Compound	Space group	System	Functional	Remark	Mean atomic volume [Å³/atom]	lab value
SnPbGe2	Pmm2, No. 25	-1.6% [001] uniaxial strain	DFT (PBE)	-	31.4	-
ordered Sc0.25Ga0.5Al0.25N	Cm, No. 8	-	DFT (PBE)	-	12.2	-
Fe (elemental iron)	Fm-3m, No. 225	(110)-plane biaxial strain: +4.5%	MACE-MPA-0 (machine-learned potential)	-	11.6	unstrained Fe (Fm-3m): volume 11.58 Å³/atom (diffraction)
Ta6CN2	P312, No. 149	-	DFT (PBE)	-	13.6	-
Ti3SiO8	R-3, No. 148	-	SevenNet-0 (machine-learned potential)	-	9.1	-
ordered Sn0.5Ge0.5	C2/m, No. 12	-	optB86b-vdW	-	23.5	-
TiNbSi4	Pmma	-4.5% biaxial strain in the (001) plane	DFT (PBEsol)	-	13.5	-
LaMoP3	Ama2, No. 40	-	DFT (PBE)	doubtful: it relaxed to a cell whose proportions differ from the given one's by over 8%	26.5	-
ordered Al0.8Ga0.2N	R3m, No. 160	(0001)-plane biaxial strain: +1.6%	DFT (PBEsol)	-	10.9	-
ordered Sc0.25Ga0.375Al0.375N	Pm, No. 6	-	PET-OMAD-S (machine-learned potential)	-	11.7	-
zinc-blende Si0.5Ge0.5	-	-	GFN1-xTB (tight binding)	-	23.1	-
BrF3	Cmc21	+1% uniaxial strain along [001]	rev-vdW-DF2	-	15.7	unstrained BrF3 (Cmc21): volume 16.07 Å³/atom (diffraction)
MgZn2O3	Cm	-	DFT-LDA	-	11.4	-
AlGaO3	R32, No. 155	-	DFT (PBEsol)	-	9.1	-
Hg2Sb2Te5	P-3m1, No. 164	(0001)-plane biaxial strain: -2%	PBE+D3(BJ)	-	29.2	-
auricupride (AuCu3)	-	at p = 16 GPa	DFT (PBEsol)	-	11.9	AuCu3 (Pm-3m) at ambient pressure: volume 13.08 Å³/atom (diffraction)